First-principles data

crystal & symmetry & case & theory & remark & result & expt. \\
\hline
Ru$_3$O$_8$ & Cmmm, no. 65 & - & DFT-LDA & - & cell volume per atom 10.7 Å3/atom & - \\
MoRh & P$\bar{6}$m2, no. 187 & - & r2SCAN meta-GGA & - & computed band gap E$_g$ 0.00 eV & MoRh (phase not stated): band gap 0 eV (a metal, no gap) \\
BiNbC$_2$ & P6$_3$mc, no. 186 & at 2 GPa & HSE06+D3(BJ)-ATM & - & computed direct band gap 1.272 eV & - \\
CeNi4Cd & F-43m & +1.5% uniaxial strain along [001] & DFT (PBE) & - & cell volume per atom 14.9 Å3/atom & unstrained CeNi4Cd (F-43m): volume 14.72 Å³/atom (diffraction) \\
CsGa$_7$ & R$\bar{3}$m, no. 166 & -3% uniaxial strain along [1-100] & DFT (PBEsol) & - & density of states within about 0.4 eV of the Fermi energy 0.156 states/eV per atom; E$_{strained}$ − E$_{unstrained}$ 4.719 meV/atom; axial stress under uniaxial loading (tensile positive) -2.181 GPa & - \\
KScTi$_2$O$_6$ & Amm2, no. 38 & - & DFT (PBE) & - & density 3.719 g/cm^3; mean NN distance 1.968 angstrom; lattice parameter a 7.686 angstrom; lattice parameter b 5.498 angstrom; c-axis lattice parameter 5.829 angstrom; mean Ti-site bond distance (CN = 6) 2.004 angstrom & - \\
SiC & P3m1, no. 156 & - & PET-MAD-S 1.6 (machine-learned potential) & - & Hill shear modulus 164.6 GPa; VRH Young's modulus 387.1 GPa; second-order elastic constant C$_{11}$ 459.8 GPa; second-order elastic constant C$_{12}$ 101.8 GPa; second-order elastic constant C$_{13}$ 37.31 GPa; second-order elastic constant C$_{33}$ 520.9 GPa & SiC (phase not stated): shear modulus 186 GPa, Young's modulus 470 GPa (whisker) \\
Ba$_3$B$_2$N$_4$ & P2$_1$2$_1$2$_1$, no. 19 & +2.4% biaxial strain in the (001) plane & PET-MAD-S 1.6+D3(BJ) (machine-learned potential) & - & E$_{strained}$ − E$_{unstrained}$ 5.843 meV/atom; average in-plane stress (σ$_{xx}$ + σ$_{yy}$)/2 (tensile > 0) 2.078 GPa & - \\
InCrO3 & Pna21 & +0.8% biaxial strain in the (100) plane & DFT (PBE) & - & hole effective mass (harmonic mean over directions) 2.541 m₀; largest on-site spin moment 2.818 μB; E$_{strained}$ − E$_{unstrained}$ 1.109 meV/atom; average in-plane stress (σ$_{xx}$ + σ$_{yy}$)/2 (tensile > 0) 2.333 GPa & InCrO3 (Pnma): ordered moment 2.5 μB (for Cr, at 1.5 K, by neutron diffraction, on a polycrystal) \\
CoPt3GeSi3 & Pm & - & r2SCAN meta-GGA & doubtful: it includes the strain energy of another functional's geometry & heat of formation -0.58 eV/atom & - \\
CsTlCl$_3$ & Fm$\bar{3}$m, no. 225 & +2% uniaxial strain along [110] & DFT-LDA & - & effective mass of electrons 0.28 m₀ & - \\
TiN & - & - & DFT-LDA & - & cell volume per atom 9.1 Å3/atom & volume 9.51 Å³/atom (diffraction) \\
FeCoB & Cm, no. 8 & - & MACE-MPA-0 (machine-learned potential) & without LO-TO splitting & ω$_{max}$(Γ) 536 cm⁻¹ & - \\
Hf$_2$TiO$_6$ & Immm, no. 71 & - & DFT (PBE) & - & density 8.871 g/cm^3; mean NN distance 2.135 angstrom; lattice parameter a 3.551 angstrom; lattice parameter b 5.000 angstrom; c-axis lattice parameter 10.56 angstrom; mean Ti-site bond distance (CN = 8) 2.132 angstrom & - \\
SnSi3 & P-4m2 & on the lattice of GeSi3 & DFT (PBEsol) & - & bulk modulus B 123 GPa & - \\
ordered Zr$_{0.25}$Ti$_{0.75}$O$_2$ & P$\bar{4}$m2, no. 115 & -0.75% uniaxial strain along [110] & rigid-ion Morse (force field) & - & E$_{strained}$ − E$_{unstrained}$ 0.462 meV/atom; axial stress under uniaxial loading (tensile positive) -1.615 GPa & - \\